First-principles data

Sr2ZrNbO6 in P4/mmm
functional: AM05
average DOS within approximately ±0.2 eV of the Fermi level: 0.196 states/eV per atom

rutile-type zirconium dioxide, +2.4% (001) biaxial strain
functional: GLLB-SC
calculated minimum direct energy gap: 6.511 eV
experimental value: unstrained ZrO2 (monoclinic, P21/c): smallest direct gap = 5.3 eV (electron energy loss spectroscopy)

Ga4Se3S in P3m1
functional: r2SCAN+D3(BJ)
ρ_calc: 4.791 g/cm^3
average distance from each atom to its closest neighbor: 2.419 Å
unit-cell edge length a: 3.710 Å
unit-cell parameter c: 15.93 Å
average distance from the Ga site to its 4 nearest neighbors: 2.426 Å

Ge2Sb2Te5 (GST-225) in No. 8, +3% uniaxial strain parallel to [001]
functional: PBE
calculated minimum direct energy gap: 0.170 eV
experimental value: unstrained Ge2Sb2Te5 (alloy, P-3m1): optical gap = 0.5 eV (optical absorption edge)

HfNb2N3 in No. 164, P = 7.5 GPa
functional: r²SCAN
(V − V0)/V0: -2.295 %

InCo3BiS2 in No. 166, +3% (0001) biaxial strain
functional: PBE
average DOS within approximately ±0.2 eV of the Fermi level: 0.483 states/eV per atom
degree of spin polarisation around EF: 31.18 %
largest on-site spin moment: 0.327 μB

PbS2O5 in No. 14, +3% (001) biaxial strain
functional: PBEsol
remark: doubtful
electron effective mass m*: 1.49 m_e

Ba2SiVS6 in No. 164
functional: PET-OMat-S (machine-learned potential)
enthalpy of formation: -1.23 eV atom⁻¹

TaNb2VO10 in No. 6, +1% uniaxial strain parallel to [010]
functional: PET-MAD-S 1.6 (machine-learned potential)
volume: 13.5 Å³ per atom

TiSiO4 (titanium orthosilicate) in No. 3, -1.2% uniaxial strain parallel to [010]
functional: HSE06
calculated minimum direct energy gap: 5.331 eV

Ca3Cu2O4Cl2 in I4/mmm, +1% biaxial strain in the (001) plane
functional: MACE-MPA-0 (machine-learned potential)
strain energy: 2.181 meV atom⁻¹
avg. in-plane stress (+ = tension): 2.305 GPa

Hf5TiN6 in No. 123, -1% uniaxial strain parallel to [100]
functional: PBE
average DOS within approximately ±0.4 eV of the Fermi level: 0.331 states/eV per atom

AlB2N3 in No. 8, -1.2% (001) biaxial strain
functional: MS2
calculated VBM–CBM gap: 3.47 eV

CuGaBTe4 in No. 82
functional: r2SCAN+D3(BJ)
remark: doubtful: it includes the strain energy of another functional's geometry
enthalpy of formation: -0.05 eV atom⁻¹

BiSbSe3, two-dimensional (2D) nanosheet
functional: HSE03
remark: doubtful
conduction band minimum below the vacuum level: 4.85 eV

W3Al in No. 223, keeping the V3Al lattice
functional: PBEsol
polycrystalline Poisson's ratio ν (Hill average): 0.290
longitudinal sound velocity vl (polycrystalline): 6.334 km s⁻¹
transverse wave speed cT in a polycrystalline solid: 3.445 km s⁻¹
elastic-constant Debye temperature TD: 481.6 K